1. (100) Ga3PAsSb surface in Imm2, 4.0 Å thick: GGA-PBE surface energy 0.42 J/m²
2. (010) Pb6SSe5 surface in C2/m, 19.7 Å thick: MACE-MPA-0 (machine-learned potential) surface energy 0.28 J/m²
3. NiAs-type nickel bismuthide, Pb_Bi center, substitution level 1/16: GGA-PBE density of states within about 0.4 eV of the Fermi level 0.601 states/eV per atom
4. MnP-type iridium monosilicide: MACE-MPA-0 (machine-learned potential) volume 14.4 Å³ per atom [lab value: volume 13.99 Å³/atom (diffraction)]
5. Na2Li2Ta3NbO12 in R3: DFT-LDA bulk modulus 128 GPa
6. hexagonal MnCoGe in P63/mmc: optB86b-vdW density of states within about 0.2 eV of the Fermi level 0.788 states/eV per atom, spin polarisation near the Fermi level -11.18 %, largest spin moment on one atom 2.644 μB [lab value: ordered moment 2.4 μB (hexagonal Ni2In-type, for Mn, NMR)]
7. gallium antimonide, (10-10) slab, thickness ≈ 11 Å, As substituted for the outermost Sb: PBEsol+D3(BJ) electron affinity 4.11 eV
8. Sb4S3Te3 in Cm, 2D sheet, 1L: PET-OMat-S+D3(BJ) (machine-learned potential) cleavage energy 0.40 J/m²
9. WMoSi4 in Cmmm, (100) surface, 9.0 Å film: r²SCAN density of states within about 0.2 eV of the Fermi level 0.421 states/eV per atom
10. β-silicon nitride, Li_i^{0} center, 28-site supercell, μ_Si at the Si-rich limit: MACE-MPA-0 (machine-learned potential) formation energy -0.91 eV
11. lithium oxide in R-3m, N_O center, +2% equibiaxial strain parallel to (111), N doping level 12.5%: r²SCAN net spin moment of the cell 1 μB, largest spin moment on one atom 0.551 μB
12. nickel disilicide, (111) slab, thickness ≈ 12 Å, Ti substituted for the outermost Si: GGA-PBEsol net magnetic moment 0.04 μB per atom
13. Cu2Sb2Se5 in P-3m1, 2D sheet, 1L: PBEsol+D3(BJ) density of states within about 0.2 eV of the Fermi level 0.595 states/eV per atom
14. SnSiO4 in Cmmm, neutral Si-on-Sn antisite, 24-atom cell, from the pure elements: MACE-MPA-0 (machine-learned potential) formation energy -2.43 eV
15. (11-20) Ni4InSb surface in P-6m2, 4.3 Å thick: GGA-PBE density of states within about 0.2 eV of the Fermi level 1.152 states/eV per atom
16. zinc selenide, (110) slab, approximately 8 Å thick: PBEsol+D3(BJ) electron affinity 3.78 eV
17. 2H-molybdenum disulfide in P63/mmc, V_S^{0} center, 24-atom supercell: PBE+D3(BJ) mean outward shift of the defect site's first shell of neighbours -0.026 Å, largest shift of a host atom 0.039 Å
18. β-platinum(II) iodide in P21/c: GGA-PBEsol formation energy -0.35 eV per atom [lab value: PtI2 (phase not stated): formation enthalpy -17 kJ/mol, or -0.0587 eV/atom (298.15 K)]
19. (100) zirconia surface in P42/nmc, 3.6 Å thick: GGA-PBEsol (remark: doubtful: it includes the strain energy of another functional's geometry) surface energy 0.92 J/m² [lab value: ZrO2 (tetragonal, P42/nmc): mean surface energy 0.9 J/m² (powder, nanostructure, surface enthalpy, nanocrystalline, area from XRD crystallite size, oxide melt solution calorimetry)]
20. MnFeTe2 in P-3m1: AM05 (remark: doubtful: it includes the strain energy of another functional's geometry) formation energy 0.12 eV per atom
21. InAlPAs in Cm: HSE06@PBE theoretical band gap 1.97 eV
22. (111) fcc cadmium surface, 12.6 Å thick: GGA-PBEsol mean distance to the nearest neighbour 3.083 Å, distance between the film's outermost nuclei 10.28 Å, shortest distance between two atoms 3.083 Å
23. (11-20) Ga2Al2As3Sb surface in R3m, 8.2 Å thick: GGA-PBEsol surface energy 0.66 J/m²
24. Th4Al7Zn in P2/m, distant pair: vdW-DF-cx density of states within about 0.4 eV of the Fermi level 0.848 states/eV per atom